{"compound": "BiGe2LiO6", "space_group": "#123", "system": "12 GPa", "method": "DFT (r2SCAN)", "remark": "without LO-TO splitting", "highest zone-center phonon [cm-1]": 973}
{"compound": "AgCr3Tb3", "space_group": "#62", "method": "DFT-PBE", "formation energy [eV/atom]": 0.35}
{"compound": "Rb2PtF6", "space_group": "P-3m1", "system": "+1.5% shear strain between [11-20] and [1-100]", "method": "PBE0@PBE", "calculated smallest direct gap [eV]": 5.507}
{"compound": "Mg2ZnO3", "space_group": "P-3m1", "system": "+1.6% uniaxial strain along [1-100], other dimensions held", "method": "DFT (r2SCAN)", "mean distance to the nearest neighbour [Å]": 2.108, "shortest distance from Zn to its first shell of neighbours [Å]": 2.141, "longest distance from Zn to its first shell of neighbours [Å]": 2.160}
{"compound": "ordered Hf0.25Zr0.25Ti0.5O2", "space_group": "#3", "method": "MACE-MPA-0 (machine-learned potential)", "formation energy [eV/atom]": -3.37}
{"compound": "C3Ge2Si4Sn", "space_group": "#156", "system": "5 GPa", "method": "GFN1-xTB (tight binding)", "density of states within about 0.2 eV of the Fermi level [states/eV per atom]": 0.107}
{"compound": "CaCdCl4", "system": "2D form, uniaxial strain of +3% in the sheet plane, transverse to the shortest primitive vector, no Poisson relaxation", "method": "PET-OMat-S (machine-learned potential)", "energy relative to the unstrained cell [meV/atom]": 2.970, "uniaxial stress, positive in tension [N/m]": 0.674}
{"compound": "BiGeS4Sb", "system": "2D form", "method": "WC", "ionization potential [eV]": 5.84}
{"compound": "ordered Cd0.5Hg0.5S0.5Te0.5", "space_group": "#3", "method": "DFT-PBE", "lattice constant a [Å]": 7.792, "lattice constant b [Å]": 4.343, "lattice constant c [Å]": 10.03, "density [g/cm³]": 6.943, "mean distance to the nearest neighbour [Å]": 2.639, "β of the conventional cell [°]": 91.73}
{"compound": "FeHf2LiO6", "space_group": "#146", "method": "r2SCAN+rVV10", "remark": "doubtful: it includes the strain energy of another functional's geometry", "formation energy [eV/atom]": -2.96}
{"compound": "MgMoO4", "space_group": "#141", "method": "MACE-MPA-0 (machine-learned potential)", "volume [Å³/atom]": 13.1, "measured": "MgMoO4 (C2/m): volume 13.23 Å³/atom (293 K, diffraction)"}
{"compound": "ordered Mg0.125Hg0.375Zn0.5S", "space_group": "#6", "system": "+2.25% [100] uniaxial strain", "method": "DFT-PBEsol", "hole mass (harmonic mean over directions) [m_e]": 0.312, "energy relative to the unstrained cell [meV/atom]": 2.117, "uniaxial stress, positive in tension [GPa]": 1.442}
{"compound": "Ge7Pb", "space_group": "#25", "method": "SevenNet-l3i5 (machine-learned potential)", "volume [Å³/atom]": 25.9}
{"compound": "ordered Mg0.5Zn0.5Ni", "space_group": "#225", "method": "DFT (LDA)", "density of states within about 0.2 eV of the Fermi level [states/eV per atom]": 0.553, "mean Fermi velocity [10⁵ m/s]": 4.702}
{"compound": "Hf2O8SiTi", "space_group": "#119", "method": "hybrid DFT (HSE06)", "calculated band gap [eV]": 5.60}
{"compound": "rhombohedral Bi2Se3", "space_group": "#166", "method": "LAK", "remark": "doubtful: it includes the strain energy of another functional's geometry", "formation energy [eV/atom]": -0.29, "measured": "formation enthalpy -140.2 kJ/mol (298 K)"}
{"compound": "AgCrSe2", "space_group": "#160", "method": "DFT-PBE", "lowest optical phonon at the zone centre (negative if imaginary) [cm⁻¹]": 40.92}
{"compound": "HfSiCSn", "space_group": "Pmm2", "system": "on the lattice of GeSiCSn", "method": "DFT-PBE", "density of states within about 0.2 eV of the Fermi level [states/eV per atom]": 0.716}
{"compound": "CuO3Zn2", "space_group": "#8", "method": "SevenNet-0 (machine-learned potential)", "lowest optical phonon at the zone centre (negative if imaginary) [cm⁻¹]": 55.07}
{"compound": "Ag3Sb", "space_group": "#194", "method": "PBE+D3(BJ)", "calculated band gap [eV]": 0.00, "measured": "Ag3Sb (phase not stated): band gap 0 eV (metallic, no gap)"}
{"compound": "Ba2H3NO6", "space_group": "#189", "system": "+1% [0001] uniaxial strain", "method": "DFT-PBEsol", "lattice constant a [Å]": 6.875, "lattice constant c [Å]": 3.795, "density [g/cm³]": 4.144, "mean distance to the nearest neighbour [Å]": 1.372, "shortest distance from Ba to its first shell of neighbours [Å]": 2.768, "longest distance from Ba to its first shell of neighbours [Å]": 3.049, "measured": "unstrained Ba2H3NO6 (P-62m): a = 6.907, c = 3.803 Å (single crystal, single-crystal X-ray diffraction)"}
{"compound": "scheelite-type AgO4Tc", "system": "+3% uniaxial deformation along [001], cell otherwise fixed", "method": "DFT-PBEsol", "hole mass (harmonic mean over directions) [m_e]": 2.235}
{"compound": "ordered Zn0.5Cd0.5SnO2", "space_group": "#38", "method": "PBE+D3(BJ)", "remark": "doubtful: the gap is so narrow that the bands may be crossed or inverted", "calculated smallest direct gap [eV]": 0.917}
{"compound": "AlAs4BGa2", "space_group": "#6", "system": "+1.5% [100] uniaxial strain", "method": "DFT-PBE", "volume [Å³/atom]": 21.2}
{"compound": "InN3ScY", "space_group": "#12", "system": "+1.5% shear deformation between [010] and [001]", "method": "DFT (r2SCAN)", "calculated band gap [eV]": 1.65}
{"compound": "Al3O6Sc", "space_group": "#146", "method": "MACE-MPA-0+D3(BJ) (machine-learned potential)", "elastic constant C44 [GPa]": 112.5, "Poisson's ratio (Hill average)": 0.268, "longitudinal speed of sound in a polycrystal [km/s]": 9.612, "transverse speed of sound in a polycrystal [km/s]": 5.415, "elastic Debye temperature [K]": 854.3}
{"compound": "AsMnNa", "space_group": "#129", "system": "-1.2% equibiaxial strain in (110)", "method": "DFT-PBEsol", "remark": "doubtful: the gap is so narrow that the bands may be inverted", "electron effective mass [m_e]": 1.63}
{"compound": "Ag2F5Na3", "space_group": "#71", "system": "+2% uniaxial deformation along [001], cell otherwise fixed", "method": "DFT-PBE", "mean distance to the nearest neighbour [Å]": 2.387, "shortest distance from Na to its first shell of neighbours [Å]": 2.325, "longest distance from Na to its first shell of neighbours [Å]": 2.455}
{"compound": "ordered MoS0.5SeTe0.5", "space_group": "#156", "system": "+4.5% shear deformation between [11-20] and [0001]", "method": "MACE-MPA-0+D3(BJ) (machine-learned potential)", "energy relative to the unstrained cell [meV/atom]": 0.731, "shear stress [GPa]": 0.246}
{"compound": "AuCs2I6Lu", "space_group": "#123", "method": "PET-OMat-S (machine-learned potential)", "elastic constant C44 [GPa]": 0.51, "Poisson's ratio (Hill average)": 0.355}
{"compound": "AlGaInP3", "space_group": "#44", "method": "HSE06@PBE", "calculated band gap [eV]": 2.22}
{"compound": "antiperovskite Ca3OPb", "space_group": "#221", "method": "WC", "remark": "doubtful: it includes the strain energy of another functional's geometry", "formation energy [eV/atom]": -1.64}